Task: estimate the G0W0 from r2SCAN result for triclinic CsLiBe2I3BrCl2 in P1.
Answer: least direct gap by G0W0 from r2SCAN 6.72 eV and excess of the least direct gap over the band gap by G0W0 from r2SCAN 0.00 eV

Q: What does Boltzmann equation in r2SCAN give for monoclinic GaS in P2/m (temperature: 300)?
A: The mean lattice thermal conductivity at 300 K by the Boltzmann equation in r2SCAN is 10.18 W/(m K), the lattice thermal conductivity in r2SCAN at 300 K in the worst direction is 4.99 W/(m K), the ratio of the lattice thermal conductivity in r2SCAN at 300 K in the best direction to that in the worst is 3.4, the mean width of the phonons, as a share of their frequency, in r2SCAN at 300 K is 0.9 % and the share of the lattice thermal conductivity that is tunnelling between modes at 300 K by the Boltzmann equation in r2SCAN is 1.34 %.
Measurements on GaS (P63/mmc) find a thermal conductivity of 10 W/(m K) (single crystal, in the basal plane, 295 K, steady-state heat flow).

Task: estimate the r2SCAN result for calcite-type InBO3.
Answer: bulk modulus 174 GPa
As measured, it has a bulk modulus of 158 GPa (synchrotron powder XRD in a diamond anvil cell at room temperature).

Q: What does r2SCAN+rVV10 give for tetragonal CsAu2Cd2(103) surface in I4/mmm?
A: The work function is 3.18 eV.

Q: What does r2SCAN give for monoclinic ScAsS in C2/m?
A: The magnetic moment is 0.00 μB per atom.

Task: estimate the r2SCAN result for the (12-32) surface of Ca2MgPd3 in R-3m.
Answer: work function 3.14 eV

Q: What does r2SCAN+rVV10 give for monoclinic RbTlCdSe3 in C2?
A: The lattice thermal conductivity along a at 300 K by the Boltzmann equation in r2SCAN is 0.40 W/(m K), the lattice thermal conductivity along b at 300 K by the Boltzmann equation in r2SCAN is 0.41 W/(m K), the lattice thermal conductivity along c at 300 K by the Boltzmann equation in r2SCAN is 0.24 W/(m K), the free path beyond which half of the heat is carried at 300 K by the Boltzmann equation in r2SCAN is 12.3 nm, the mean lattice thermal conductivity with one isotope of each element at 300 K by the Boltzmann equation in r2SCAN is 0.35 W/(m K) and the share of the heat-carrying phonons' scattering that is by four-phonon collisions at 300 K by the Boltzmann equation in r2SCAN is 21.4 %.

Q: What does r2SCAN give for tetragonal TaNi2B2 in I4/mmm?
A: The formation energy is -0.55 eV per atom.

Q: What does HSE06 give for rhombohedral HfV(BO3)2 in R-3 (temperature: 300, grain: 50) (remark: without scattering by spins)?
A: The lattice thermal conductivity in its best direction at 300 K by the Boltzmann equation in HSE06 is 12.49 W/(m K), the mean lattice thermal conductivity with one isotope of each element at 300 K by the Boltzmann equation in HSE06 is 11.76 W/(m K), the lattice thermal conductivity along a at 300 K by the Boltzmann equation in HSE06 is 12.49 W/(m K), the lattice thermal conductivity along b at 300 K by the Boltzmann equation in HSE06 is 12.49 W/(m K) and the lattice thermal conductivity along c at 300 K by the Boltzmann equation in HSE06 is 9.76 W/(m K).

Q: What does r2SCAN+rVV10 give for tetragonal Sr3NdGe4O12 in P4/mmm?
A: The least plasma energy over polarisations is 3.30 eV, the ratio of the second-greatest to the greatest of the three principal plasma energies is 0.96, the share of sunlight that a flat surface absorbs is 58 %, the transmittance of daylight through a film 10 nm thick is 98 %, the plasmonic quality −ε1/ε2 at 633 nm is 0.00 and the reflectance at 633 nm is 0.00 %.

Q: What does r2SCAN give for SiB4O8 in I-42m?
A: The density is 1.77 g/cm³, the energy above competing phases is 54 meV/atom and the cohesive energy is 6.61 eV/atom.

Q: What does r2SCAN give for triclinic Cs5V2Se6 in P1 (remark: the magnetic order is undecided)?
A: The largest atomic moment is 1.47 μB and the magnetisation is 0.00 T.

Q: What does r2SCAN give for Li2TiS3 in C2/m?
A: The volume is 16.4 Å³ per atom.

Task: estimate the r2SCAN+U result for triclinic Na3CaFe2(PO4)3 in P-1 (remark: without LO-TO splitting).
Answer: highest zone-center phonon 1149 cm⁻¹

Q: What does r2SCAN+rVV10 give for tetragonal BiSnTe in P4/nmm?
A: The formation energy is -0.12 eV per atom.

Task: estimate the an independent-particle absorption spectrum (r2SCAN, shifted to G0W0's gap) result for tetragonal ordered Mg0.4Cd0.6Se in I-4m2.
Answer: theoretical height of the onset of absorption above the band gap 0.03 eV, birefringence at 589 nm 0.004 and refractive index at 589 nm 2.37

Q: What does r2SCAN give for Cs3KHf2O6 in Pmc21?
A: The volume is 20.7 Å³ per atom.

Task: estimate the Boltzmann equation in the hybrid HSE06 result for monoclinic HoIr3O6 in C2/m (temperature: 300).
Answer: mean lattice thermal conductivity at 300 K by the Boltzmann equation in HSE06 23.09 W/(m K), lattice thermal conductivity in HSE06 at 300 K in the worst direction 6.38 W/(m K), ratio of the lattice thermal conductivity in HSE06 at 300 K in the best direction to that in the worst 5.6, mean width of the phonons, as a share of their frequency, in HSE06 at 300 K 0.7 % and share of the lattice thermal conductivity that is tunnelling between modes at 300 K by the Boltzmann equation in HSE06 1.56 %

Task: estimate the PBEsol result for cubic Li6RhH8 in Fm-3m.
Answer: formation energy -0.45 eV per atom

Task: estimate the r2SCAN result for rhombohedral BiSc2Te2 in R-3m.
Answer: volume 31.1 Å³ per atom

Q: What does HSE06 give for orthorhombic NaSi2P3 in Cmc2_1?
A: The theoretical least direct gap is 2.17 eV, the density is 2.29 g/cm³ and the energy above competing phases is 90 meV/atom.

Task: estimate the r2SCAN result for orthorhombic LuCoH3 in Cmcm.
Answer: volume 8.6 Å³ per atom

Q: What does r2SCAN+rVV10 give for cubic Ba2BiGeO6 in Fm-3m?
A: The magnetic moment is 0.00 μB per atom.

Task: estimate the r2SCAN+U result for triclinic Ti2TaNbO8 in P1 (remark: the magnetic order is undecided).
Answer: largest atomic moment 0.68 μB, magnetisation 0.17 T and lead of parallel spins over the best other order 0.0 meV per magnetic atom

Task: estimate the r2SCAN with independent particles and G0W0's gap result for triclinic Hf8O15 in P1.
Answer: Abbe number 17.6, spread of the onset of absorption between polarisations 0.27 eV, electronic permittivity by independent particles 4.69, limiting solar efficiency of a film 500 nm thick 4.2 % and absorption coefficient at 230 nm 9.28 per μm

Q: What does r2SCAN give for hexagonal Y3GaN2(10-10) surface in P6_3/mmc?
A: The work function is 2.55 eV.

Q: What does r2SCAN give for Mg6GeN2Se in Fm-3m?
A: The magnetic moment is 0.00 μB per atom.

Q: What does r2SCAN+U give for tetragonal Au4WO5 in I4?
A: The density is 11.40 g/cm³.

Task: estimate the r2SCAN result for cubic Mg3P2 in Pn-3m.
Answer: density 2.09 g/cm³, energy above competing phases 197 meV/atom and cohesive energy 3.01 eV/atom
Measurements on Mg3P2 (anti-Mn2O3 type, Ia-3) find a density of 2.06 g/cm³ (298 K).

Task: estimate the DD-RSH-CAM with spin-orbit coupling result for γ-InSe in R3m.
Answer: theoretical band gap 1.44 eV
In experiments on InSe (R3m), the band gap is 1.26 eV (γ, single crystal, 300 K, direct).

Q: What does r2SCAN+rVV10 give for tetragonal SiSe4 in P-4?
A: The shear modulus is 16 GPa and the Young's modulus is 38 GPa.

Q: What does HSE06 give for ZrMo2N4 in Cc?
A: The theoretical least direct gap is 1.57 eV.